We ran DFT-HSE06 on a substitutional O impurity at the F site in rhombohedral FeF₃ (1 in 24) (remark: not the ground state) and found that its calculated widest band gap in the vicinity of the Fermi level is 2.193 eV, its calculated occupied-unoccupied gap is 2.193 eV, its net spin magnetic moment per cell is 39 Bohr magnetons and its maximum spin magnetic moment on a single atom is 4.405 Bohr magnetons.
In experiments on Mo0.5W0.5Se2 (monolayer, P63/mmc), the optical gap is 1.65 eV (monolayer, 12 K, photoluminescence). We ran DFT (LDA) on a substitutional Bi impurity at the Mo site in MoWSe₄ in P6̄m2, No. 187 (1 in 4) and found that its calculated widest band gap in the vicinity of the Fermi level is 0.356 eV and its calculated occupied-unoccupied gap is 0.000 eV.
We ran DFT-PBE on a neutral H interstitial in LiPdO6Cl in P312 (27-atom cell) and found that its calculated widest band gap in the vicinity of the Fermi level is 0.328 eV and its calculated occupied-unoccupied gap is 0.107 eV.
When a neutral In antisite on the Al site (site 1 of 2) in Al₂GaIn₂P₅ in Cm, No. 8 (30-atom cell) is calculated with DFT-PBE, the calculated widest band gap in the vicinity of the Fermi level is 1.417 eV and the calculated occupied-unoccupied gap is 1.417 eV.
When Sn₂HfS₅Se in P3m1, No. 156 is calculated with optB86b-vdW, the calculated widest band gap in the vicinity of the Fermi level is 0.608 eV and the calculated occupied-unoccupied gap is 0.608 eV.
We ran DFT-r2SCAN on P substituting for Se (site 3 of 3) in Pb6SSe5 in C2/m (20% P) and found that its calculated widest band gap in the vicinity of the Fermi level is 0.398 eV and its calculated occupied-unoccupied gap is 0.000 eV.
We ran AM05 on a neutral Sc vacancy in GaYSc₂N₄ in Pmmm, No. 47 (32-atom cell) (remark: doubtful: the moment doesn't fit the electron count, so bands are partly filled on this k-mesh) and found that its calculated widest band gap in the vicinity of the Fermi level is 0.942 eV and its calculated occupied-unoccupied gap is 0.000 eV.
We ran PBE0 on a neutral In vacancy in InSc₃N₄ in R3̄m, No. 166 (32-atom cell) (remark: doubtful: the moment doesn't fit the electron count, so bands are partly filled on this k-mesh) and found that its calculated widest band gap in the vicinity of the Fermi level is 1.786 eV, its calculated occupied-unoccupied gap is 0.000 eV, its net spin magnetic moment per cell is 1.75 Bohr magnetons and its maximum spin magnetic moment on a single atom is 0.207 Bohr magnetons.